Calculated properties

With HSE06, we obtain for Ba2CaZn3O3S3 (R3, rhombohedral) (-3% biaxial strain parallel to (0001)) a computed minimum direct band gap of 3.914 eV.

With evGW0@r2SCAN, we obtain for Al6PAs5 (P-4m2) (at 1 GPa) a computed minimum direct band gap of 2.059 eV.

With DD-RSH-CAM, we obtain for BaAg2HfSe3S (P1, triclinic) a computed minimum direct band gap of 2.580 eV.

With vdW-DF3-opt2, we obtain for MgCdGa4O8 (F-43m, cubic) (lattice parameters set to MgCdIn4O8 values) a computed minimum direct band gap of 1.204 eV.

Calculations on Ta2O5 (Cmmm, orthorhombic) ([100], [010] shear strain component = +1.8%) with r2SCAN yield a computed minimum direct band gap of 3.351 eV. As measured, unstrained Ta2O5 (Amm2) has a band gap of 4.0 eV (powder, diffuse reflectance).

With TM, we obtain for BaAgP (P63/mmc, hexagonal) a computed minimum direct band gap of 0.606 eV.

Calculations on LiRhSe2 (P-3m1, trigonal) with LDA yield a computed minimum direct band gap of 0.530 eV.

With DSH+SOC, we obtain for LaLuCu2O2Te2 (P4mm, tetragonal) (lattice parameters set to LaLuCu2O2Se2 values) a computed minimum direct band gap of 2.202 eV.